DFT results

AsCuO2, neutral O vacancy in a sheet, calculated in a cell of 32 atoms by TM (remark: doubtful) → VBM depth below vacuum 4.52 eV
Mg3S2Se(100) slab (space group Immm, orthorhombic), d_slab = 3.7 Å by r2SCAN+SOC → VBM depth below vacuum 5.71 eV
MoTe2 (molybdenum telluride) (space group P-6m2, hexagonal), nanosheet, 1 layer thick by HISS+SOC → VBM depth below vacuum 5.05 eV [experiment: MoTe2 (P63/mmc): ionisation energy 4.9 eV ((0001) face, photoemission)]
FrYO2 (francium yttrium oxide) (space group P63/mmc, hexagonal), (11-20) facet, d_slab = 5.3 Å by DFT-r2SCAN → VBM depth below vacuum 2.84 eV
Ca2MgSe3 (space group Immm), (100) surface, 6.1 Å film by DFT-r2SCAN → VBM depth below vacuum 4.26 eV
Tl2PdHgCl6 (thallium palladium mercury chloride) (space group C2/m, monoclinic), (010) facet, d_slab = 10.2 Å by DFT-HSE06 → VBM depth below vacuum 7.25 eV
CdMn2Br6 (cadmium manganese bromide), substitutional S on the Br site in a sheet, on 1 of 24 sublattice sites by DFT-HSE06 → VBM depth below vacuum 6.92 eV
Cu2SnS3 (copper tin sulfide) (space group Fdd2, orthorhombic), (010) facet, d_slab = 5.7 Å by DFT-HSE06 → VBM depth below vacuum 5.56 eV [experiment: Cu2SnS3 (Cc): ionisation energy 5.18 eV (powder, photoemission yield spectroscopy)]